{"formula": "2H-NbTe2", "sg": "P63/mmc", "case": "sheet, 1 layer", "xc": "r²SCAN+D3(BJ)", "mean nearest-neighbor separation [angstrom]": 2.804, "geometric thickness (center to center of the outermost atoms) [angstrom]": 3.646, "unit-cell edge length a [angstrom]": 3.691}
{"formula": "niobium titanium oxide NbTi3O8", "sg": "Pmm2, orthorhombic", "case": "neutral Nb antisite on the Ti site (Nb_Ti) (site 1 of 3), vs. pure elements, 24 atoms/cell", "xc": "HSE06", "remark": "doubtful: it includes the strain energy of another functional's geometry", "defect formation enthalpy ΔH_f [eV]": 2.53}
{"formula": "zinc diphosphide(100) slab", "sg": "Pna21, orthorhombic", "case": "film 18.4 angstroms in thickness", "xc": "MS-PBEl", "CBM depth below vacuum [eV]": 3.26}
{"formula": "molybdenum nickel boride MoNiB2", "case": "(001)-cut slab, slab thickness of about 13 Å, surface indexed in the ordered cell", "xc": "HSE06", "E_vac − E_F [eV]": 4.64}
{"formula": "MgCu2SiS2Se2", "sg": "Fmm2", "case": "(110) surface, 5.5 Å film", "xc": "HSE06", "calculated lowest direct bandgap [eV]": 2.812}
{"formula": "HfPt4S2Se8", "sg": "P-3m1, trigonal", "case": "neutral vacant S site (Va_S), vs. pure elements, 45 atoms/cell", "xc": "PET-OMat-S+D3(BJ) (machine-learned potential)", "defect formation enthalpy ΔH_f [eV]": 2.02}
{"formula": "Sn2S3Se", "sg": "Cm", "case": "sheet, 2 layers", "xc": "LDA", "remark": "doubtful", "CBM depth below vacuum [eV]": 5.73}
{"formula": "Ti2MoPd", "sg": "P4/mmm", "case": "Cr substituting for Mo, 1 in 8", "xc": "PBEsol", "ΔE_sub [eV]": 0.37}
{"formula": "Zr2PdNi3In2", "sg": "P-4m2", "case": "neutral Zr-on-In antisite, 32-atom cell", "xc": "HSE06", "average DOS within approximately ±0.4 eV of the Fermi level [states/eV per atom]": 0.487}
{"formula": "LiNbO3-type MgTiO3", "sg": "R3c", "case": "Ir substituting for Ti, 7.14% Ir", "experiment": "undoped MgTiO3 (R-3): band gap 3.7 eV (298 K)", "xc": "r2SCAN", "remark": "doubtful", "calculated largest gap near E_F [eV]": 1.456}
{"formula": "Ge8S3SeTe4", "sg": "P1, triclinic", "case": "Al substituting for Ge (Al_Ge) (site 2 of 8), 1 out of 16", "xc": "PBEsol", "unit-cell edge length a [angstrom]": 3.984, "lattice parameter b [angstrom]": 8.998, "c-axis lattice parameter [angstrom]": 10.77, "average of the 6 shortest interatomic distances from the doping site [angstrom]": 2.829, "volume change per atom [%]": -2.400}
{"formula": "intermetallic ScCu9Al2", "sg": "C2/m, monoclinic", "xc": "HSE06", "average DOS within approximately ±0.4 eV of the Fermi level [states/eV per atom]": 0.377}
{"formula": "intermetallic SrCuIn3", "sg": "I4mm, tetragonal", "xc": "PBEsol", "average DOS within approximately ±0.4 eV of the Fermi level [states/eV per atom]": 0.393}
{"formula": "MgRu2Ge2", "sg": "P4/mbm", "case": "neutral Mg-on-Ge antisite, 30-atom cell, from the pure elements", "xc": "SevenNet-0 (machine-learned potential)", "defect formation enthalpy ΔH_f [eV]": -0.27}
{"formula": "yttrium zirconium oxide Y4Zr3O12", "sg": "P-1, triclinic", "case": "vanadium substituting for Zr (site 2 of 2), 1 out of 6", "xc": "r2SCAN", "net magnetic moment of the simulation cell (spin only) [μB]": 1, "largest on-site spin moment [μB]": 0.833}
{"formula": "sodium lithium silver iodide NaLi2AgI4", "sg": "I-42m, tetragonal", "xc": "PET-MAD-S 1.6+D3(BJ) (machine-learned potential)", "Hill shear modulus [GPa]": 1.83, "VRH-averaged elastic modulus E [GPa]": 5.32, "elastic stiffness constant C11 [GPa]": 18.43, "elastic stiffness constant C12 [GPa]": 16.55, "elastic stiffness constant C13 [GPa]": 17.19, "elastic stiffness constant C33 [GPa]": 22.03}
{"formula": "zirconium titanium telluride ZrTiTe4", "sg": "P2/m, monoclinic", "case": "In substituting for Zr (In_Zr), 1 out of 4", "xc": "OFR2", "average DOS within approximately ±0.4 eV of the Fermi level [states/eV per atom]": 0.405}
{"formula": "NiPS(010) slab", "sg": "P21/c, monoclinic", "case": "film 5.5 angstroms in thickness", "xc": "HSE12s", "remark": "doubtful", "CBM depth below vacuum [eV]": 5.26}
{"formula": "intermetallic Zr2WMo3", "sg": "R-3m, rhombohedral", "case": "Nb substituting for W (Nb_W), 1 out of 4", "xc": "HISS", "average DOS within approximately ±0.4 eV of the Fermi level [states/eV per atom]": 0.414}
{"formula": "vanadium zinc aluminum carbide V4ZnAlC2", "sg": "P-6m2, hexagonal", "xc": "r2SCAN", "atomic volume [A^3/atom]": 11.8}
{"formula": "intermetallic La5YAg4", "sg": "P4/mmm, tetragonal", "xc": "HISS", "calculated energy band gap [eV]": 0.00}
{"formula": "uranium diarsenide(010) slab", "sg": "Pnma, orthorhombic", "case": "film 7.6 angstroms in thickness", "xc": "PBEsol", "net magnetic moment μ [μB per atom]": 0.67}
{"formula": "Ba2InSbSe5", "sg": "P21, monoclinic", "case": "S substituting for Se (S_Se) (next to 1 In and 2 Sb), 1 out of 20", "experiment": "undoped Ba2InSbSe5 (Cmc21): optical gap 1.92 eV (at an unstated temperature)", "xc": "HSE06", "remark": "doubtful: the cells may differ in a second way, such as a distortion that only some of them made, so their differences needn't come from the stated change", "calculated largest gap near E_F [eV]": 1.438, "calculated E_LUMO − E_HOMO [eV]": 1.438}
{"formula": "magnesium scandium molybdenum oxide MgSc2MoO6", "sg": "R3, rhombohedral", "case": "neutral interstitial Sc (Sc_i), simulation box of 40 atoms", "xc": "r2SCAN", "maximum change in position of a host atom [angstrom]": 0.457}
{"formula": "VMoMnFeAl(11-20) slab", "sg": "R3m, rhombohedral", "case": "film 8.1 angstroms in thickness", "xc": "OFR2", "E_vac − E_F [eV]": 4.75}
{"formula": "intermetallic Pt3Ag2(110) slab", "sg": "I4/mmm, tetragonal", "case": "film 7.8 angstroms in thickness", "xc": "r²SCAN+D3(BJ)+SOC", "E_vac − E_F [eV]": 4.97}
{"formula": "Hf2Nb2In", "sg": "I4/mmm", "case": "Zn substituting for In, 1 in 5", "xc": "HSE06", "average DOS within approximately ±0.4 eV of the Fermi level [states/eV per atom]": 0.722}
{"formula": "tantalum tungsten carbide Ta3W2C5", "sg": "Immm, orthorhombic", "case": "(010) surface, film 4.4 angstroms in thickness", "xc": "HSE06", "calculated energy band gap [eV]": 0.00}
{"formula": "D022 vanadium trialuminide", "sg": "I4/mmm, tetragonal", "case": "Li substituting for vanadium (Li_V), 1 out of 9", "xc": "r2SCAN", "unit-cell edge length a [angstrom]": 3.762, "c-axis lattice parameter [angstrom]": 8.243, "average of the 12 shortest interatomic distances from the doping site [angstrom]": 2.775, "volume change per atom [%]": 0.977}
{"formula": "cesium palladium bromide CsPdBr3", "sg": "C2/m, monoclinic", "xc": "r2SCAN", "calculated energy band gap [eV]": 1.48}
{"formula": "intermetallic Sr2AuZn4Sn3", "sg": "P-4m2, tetragonal", "case": "neutral vacant Sn site (Va_Sn) (4-fold site), simulation box of 30 atoms", "xc": "PBEsol", "average DOS within approximately ±0.4 eV of the Fermi level [states/eV per atom]": 0.384}
{"formula": "barium strontium magnesium arsenide BaSrMgAs2", "sg": "Cmc21, orthorhombic", "case": "(010) surface, film 17.3 angstroms in thickness", "xc": "HSE06", "calculated energy band gap [eV]": 1.42}